Simulation summary

With GGA-PBEsol, we obtain for Ge2BiSbTe5 [P1] (P1 configuration, 67% heteroatomic pairs) a ρ_calc of 6.751 g/cm^3, a mean NN distance of 2.855 Å, a cell parameter a of 7.329 Å, a length of lattice vector b of 7.364 Å and a unit-cell parameter c of 11.34 Å.
Calculations on ordered Ta0.5Nb0.5Ru [P4/mmm] ((100) in-plane biaxial strain of -3%) with GGA-PBE yield a density of states N(E) averaged over approximately E_F ± 0.2 eV of 1.040 states/eV per atom.
Measurements on BaZrO3 (Pm-3m) find a formation enthalpy of -1780 kJ/mol, or -3.689 eV/atom (298 K, Barin's thermochemical tables). Calculations on cubic perovskite BZO with GGA-PBE yield an E_form of -3.29 eV per atom.
With GGA-PBEsol, we obtain for PtNiSi2 [P21] ((001) in-plane biaxial strain of +2%) a longest Pt bond length in the first coordination shell of 2.874 Å and a relative change in the (001) interplanar spacing of -2.774 %.
With GGA-PBE, we obtain for BaSrHf2O6 [I-42m] (+2% biaxial strain in the (110) plane) a cell parameter a of 5.898 Å, a unit-cell parameter c of 8.568 Å, a ρ_calc of 7.557 g/cm^3, a mean NN distance of 2.239 Å, a shortest bond length from Hf to its first coordination sphere of 2.083 Å and a longest Hf bond length in the first coordination shell of 2.156 Å.
With GGA-PBEsol, we obtain for MgSn3 [P63/mmc] an atomic volume of 25.3 Å^3/atom.
When LiF (Fm-3m) is measured, the electronic permittivity is 1.9 (from n squared) and the refractive index is 1.392 (single crystal, average index). With DFT-LDA, we obtain for rock-salt lithium fluoride a mean electronic dielectric constant ε_∞ of 2.118, a n_∞ (orientational average) of 1.456 and a double refraction (n_e − n_o) of 0.000.
Calculations on PdCu3InBi [P-6m2] with GGA-PBEsol yield a density of states N(E) averaged over approximately E_F ± 0.2 eV of 0.319 states/eV per atom.
With GGA-PBE, we obtain for GaAl2As3 [I-4m2] a conduction-band effective mass of 0.08 m_0.
Calculations on cubic double perovskite caesium silver indium bromide with PET-OMAD-S (machine-learned potential) yield an atomic volume of 32.5 Å^3/atom.
With r²SCAN, we obtain for NiPtAl5 [R3m] a density of states N(E) averaged over approximately E_F ± 0.2 eV of 0.363 states/eV per atom.
With DFT-LDA, we obtain for NbSeTe [P-3m1] (keeping the MoSeTe lattice) a density of states N(E) averaged over approximately E_F ± 0.2 eV of 1.181 states/eV per atom.
With PBE+U, we obtain for Rb3Co2F9 [P63/mmc] a net magnetic moment μ of 0.57 μB/atom.
In experiments on CuMnO2 (P-1), a = 2.88 Å (2 K, neutron powder diffraction, on the paper's own axes). In experiments on unstrained CuMnO2 (crednerite, C2/m), the density is 5.3 g/cm³. With GGA-PBE, we obtain for CuMnO2 [P-1] (+3% uniaxial strain along [001]) a cell parameter a of 2.867 Å, a length of lattice vector b of 3.160 Å, a unit-cell parameter c of 6.107 Å, a ρ_calc of 5.265 g/cm^3, a mean NN distance of 1.884 Å and a shortest bond length from Cu to its first coordination sphere of 1.868 Å.
Calculations on ordered Sc0.8In0.2N [I4/m] ((001) in-plane biaxial strain of +2%) with r²SCAN yield an atomic volume of 12.0 Å^3/atom.
Calculations on Cs2LiBiBr6 [P4/mmm] (keeping the Cs2LiBiI6 lattice) with PET-OMat-S (machine-learned potential) yield a min. optical phonon freq. at Γ (imag. as negative) of -183.4 cm^-1.
With RPBE, we obtain for NbWTi2O8 [P2/m] (under biaxial strain of +2% in the (010) plane, other dimensions fixed) a calculated energy band gap of 0.00 eV.
With r²SCAN, we obtain for Hf2ZrS6 [Immm] (remark: doubtful: it includes the strain energy of another functional's geometry) an E_form of -1.47 eV per atom.
Calculations on ScAlPAs [Cc] with PET-OMat-S (machine-learned potential) yield a bulk modulus B of 64 GPa.
Calculations on ordered Hf0.25Zr0.75O2 [P-4m2] with SevenNet-0 (machine-learned potential) yield an atomic volume of 11.6 Å^3/atom.
With r²SCAN, we obtain for SnTiS4 [P3m1] a directionally averaged hole effective mass (harmonic mean) of 0.283 m_0.
Calculations on Mg2Pt3Zn [R-3m] with GGA-PBE yield a density of states N(E) averaged over approximately E_F ± 0.2 eV of 0.416 states/eV per atom.
With r²SCAN, we obtain for PbSrNb2O6 [P4/mmm] a density of states N(E) averaged over approximately E_F ± 0.2 eV of 0.306 states/eV per atom.
Experimentally, Ge (P63/mmc) has a = 3.986, c = 6.577 Å (nanostructure, synchrotron X-ray diffraction). Experimentally, unstrained Ge (cubic, Fd-3m) has a density of 5.323 g/cm³ (298 K). Calculations on lonsdaleite germanium ((0001) in-plane biaxial strain of -3%) with GGA-PBE yield a cell parameter a of 3.942 Å, a unit-cell parameter c of 6.762 Å, a ρ_calc of 5.300 g/cm^3, a mean NN distance of 2.442 Å, a shortest bond length from Ge to its first coordination sphere of 2.442 Å and a longest Ge bond length in the first coordination shell of 2.496 Å.